We ran r2SCAN+rVV10 and PBEsol+U on In2VTe4 (P-3m1, No. 164) and found that its band center of the strongest IR absorption is 142 1/cm, its intensity of the strongest IR band is 428 km/mol, its sum of IR intensities is 599 km/mol and its maximum polar-mode LO frequency ωLO is 219 1/cm.

When holes in GeSiO4 (I-4) is calculated with HSE06 + spin-orbit coupling (remark: The holes are so heavy that they may hop rather than move in bands, which the calculation assumes), the thermoelectric power at 300 K and a carrier density of 1e+18 cm⁻³ is 868 μV K⁻¹, the thermoelectric power at 300 K and a carrier density of 1e+19 cm⁻³ is 669 μV K⁻¹, the thermoelectric power at 300 K and a carrier density of 1e+20 cm⁻³ is 471 μV K⁻¹ and the thermoelectric power at 300 K and a carrier density of 1e+21 cm⁻³ is 273 μV K⁻¹.

We ran DFT-r2SCAN on In7GaO12 (C2/c) and found that its thermal expansion coefficient along the a axis at 300 K is 6.6 ppm/K, its thermal expansion coefficient along the b axis at 300 K is 6.8 ppm/K and its linear thermal expansion coefficient along the c axis at 300 K is 7.2 ppm/K.

We ran DFT-r2SCAN on TlPd3O4 (Fm-3m, No. 225) and found that its maximum polar-mode LO frequency ωLO is 626 1/cm.

We ran r2SCAN + spin-orbit coupling on conduction electrons in ordered Mg0.5Cd0.5Te0.75Se0.25 (C2, No. 5) and found that its thermoelectric power at 900 K and a carrier density of 1e+18 cm⁻³ is -414 μV K⁻¹, its thermoelectric power at 900 K and a carrier density of 1e+19 cm⁻³ is -224 μV K⁻¹ and its thermoelectric power at 900 K and a carrier density of 1e+20 cm⁻³ is -83 μV K⁻¹.

We ran r2SCAN+U on calcite-type VBO3 (R-3c) and found that its average on-site harmonic force constant for vanadium is 315 N/m, its average on-site harmonic force constant for boron is 595 N/m and its average on-site harmonic force constant for oxygen is 343 N/m.

When Ba6PtS5 (C2/m) (at 300 K) is calculated with r2SCAN+rVV10, the 100 × F_cubic/F_harmonic at classical thermal displacements is 20 and the Γ_4ph as a percentage of Γ_total for heat-carrying phonons is 6.

We ran DFT-r2SCAN on BaC2 (C2/c, No. 15) and found that its max. phonon frequency is 1898 1/cm, its mean phonon frequency is 348 1/cm, its Debye temperature ΘD based on the mean phonon frequency ⟨ω⟩ is 668 K, its max. phononic bandgap width is 1575 1/cm, its vibrational energy at 0 K is 64.8 meV/atom and its specific isochoric heat capacity cv at T = 298 K is 0.390 J/g·K.

We ran DFT-r2SCAN on LaAgO3 (Pbcm, No. 57) (T/K = 300) and found that its wavenumber below which modes carry 50% of the heat in a polycrystal with 100 nm grains is 71 1/cm and its wavenumber below which modes carry 90% of the heat in a polycrystal with 100 nm grains is 183 1/cm.

When Ca6RhAg2 (P-62m, No. 189) is calculated with DFT-r2SCAN, the Tc using a Morel–Anderson pseudopotential μ* of 0.10 is 0.00 K and the Tc using a Morel–Anderson pseudopotential μ* of 0.16 is 0.00 K.

When InWO4 (P2_1/c, No. 14) is calculated with DFT-HSE06, the clamped-ion dielectric permittivity ε(∞) is 6.83, the refractive index (RI) is 2.61, the linear birefringence is 0.439, the sub-gap reflectivity R is 0.199 and the electronic part of the polarisability (αel) is 11.5 Å³ per formula unit.

When Zr2Al4C5 (R-3m) is calculated with DFT-r2SCAN, the average phonon frequency of the Zr atoms is 202 1/cm, the average phonon frequency of the Al atoms is 363 1/cm and the average phonon frequency of the C atoms is 583 1/cm.

When conduction electrons in AgAsF6 (R-3, No. 148) is calculated with r2SCAN + spin-orbit coupling, the maximum PF/τ at 300 K is 3.3 ×10¹⁰ W/(m K² s), the maximum PF/τ at 600 K is 9.2 ×10¹⁰ W/(m K² s) and the maximum PF/τ at 900 K is 17 ×10¹⁰ W/(m K² s).

When SrMgH4 (Cmc2_1, No. 36) is calculated with DFT-r2SCAN, the powder SHG coefficient is 1.68 pm/V, the maximum SHG coefficient d for parallel pump and harmonic polarizations is 3.87 pm/V and the Miller's ratio is 0.077 pm/V.

When α-eucryptite (LiAlSiO4) is calculated with DFT-r2SCAN, the maximum longitudinal piezoelectric stress coefficient is 0.13 C m⁻², the largest longitudinal piezoelectric charge coefficient is 0.8 pC/N, the largest piezoelectric shear constant d is 1.2 pC/N, the unsigned hydrostatic piezo coefficient dh is 0.0 pC/N, the maximum longitudinal g coefficient is 16.1 mV m/N and the largest electromechanical coupling k_t² is 0.2 %.

We ran DFT-r2SCAN on sillenite-type Bi12SiO20 and found that its slope of ω(P) for the highest-energy phonon is 7.1 cm-1/GPa, its Grüneisen parameter of the highest-frequency mode is 0.55, its minimum mode Grüneisen parameter γ_min (ω ≥ 50 cm-1) is 0.1 and its K is 64 GPa. When it is measured, the bulk modulus is 63 GPa (powder, synchrotron X-ray diffraction under pressure).